DFT results

PBEsol+D3(BJ) predicts that hexagonal cesium zinc phosphide (CsZnP) [P6̄m2, #187] (-2.4% [11̄00] uniaxial strain, lateral dimensions fixed) has a conduction-band effective mass of 0.33 m0.
PBEsol+DMFT predicts that orthorhombic niobium tungsten rhenium sulfide (Nb₂WReS₈) [Pmm2, #25] (using the Nb₂WReSe₈ cell parameters) has a largest lasting magnetic moment of any d shell in the paramagnetic regime of 0.275 Bohr magnetons, a maximum instantaneous local moment of a d shell of 1.695 Bohr magnetons and a quasiparticle mass enhancement of 1.168.
DFT (r2SCAN) gives trigonal sodium thorium arsenide (Na₂ThAs₂) [P3̄m1, #164] a polycrystalline shear modulus in the Voigt-Reuss-Hill approximation of 29.89 GPa, an isotropic Young's modulus in the Voigt–Reuss–Hill (VRH) scheme of 73.87 GPa, an elastic stiffness c11 of 100.2 GPa, an elastic stiffness c12 of 29.72 GPa and an elastic stiffness c13 of 27.15 GPa.
r2SCAN+SOC predicts that trigonal intermetallic Nb₄Ta₃Mo₂ [P3̄m1, #164] has a volume per atom of 17.4 A^3/atom.
hybrid DFT (HSE06) predicts that rhombohedral NaLiGeTeO₆ [R3, #146] (+2% (0001) biaxial strain) has a volume per atom of 12.2 A^3/atom.
DFT (r2SCAN) predicts that Cs3CuGe4 [Pmmn] (remark: doubtful) has a hole effective mass (harmonic mean over directions) of 0.439 m0.
DFT (r2SCAN) gives MgAg5 [P-62m] a volume per atom of 17.4 A^3/atom.
PET-OMAD-S (machine-learned potential) gives tetragonal Cd₃Mg₂S₃Te₂ [I4̄m2, #119] a K_0 of 49 GPa.
DFT (PBEsol) predicts that orthorhombic intermetallic Cr₂Ir₃Pt₃ [Fmmm, #69] (using the Cr₂Co₃Ir₃ cell parameters) has a net magnetic moment μ of 0.44 μ_B/atom.
DFT (r2SCAN) gives tetragonal KGaGeO₄ [I4̄, #82] (under uniaxial strain of -2% in the [110] direction) (remark: doubtful) a hole effective mass (harmonic mean over directions) of 4.251 m0.
DFT (PBEsol) predicts that tetragonal Mn₄Fe₂GeSi [P4̄m2, #115] (-2.4% (001) biaxial strain) (remark: doubtful) has an a of 3.851 Å, a cell length c of 5.747 Å, a calculated density of 8.419 g/cc, a ⟨d_NN⟩ of 2.393 Å, a min. Mn–1NN distance of 2.384 Å and a longest Mn–X distance (X = first-shell neighbor) of 2.936 Å.
hybrid DFT (HSE06) predicts that orthorhombic gadolinium cobalt lead silicide (GdCoPbSi₂) [Aem2, #39] (under 10 GPa) has a calculated bandgap of 0.00 eV.
DFT (r2SCAN) predicts that monoclinic intermetallic NiPd₂Sn₄ [Cm, #8] (-4.5% (010) biaxial strain) has a volume per atom of 18.9 A^3/atom.
DFT (r2SCAN) predicts that rhombohedral lanthanum lead tin oxide (La₂PbSnO₆) [R3, #146] has a conduction-band effective mass of 1.47 m0.
DFT-LDA predicts that wurtzite zinc polonide (+3% (0001) biaxial strain) has a volume per atom of 31.5 A^3/atom. In the lab, unstrained ZnPo (F-43m) shows a volume of 31.39 Å³/atom (diffraction).
PET-OMat-S (machine-learned potential) predicts that cubic Ga₄As₃N [Pm3̄m, #221] has a ΔE_f of 0.31 eV per atom.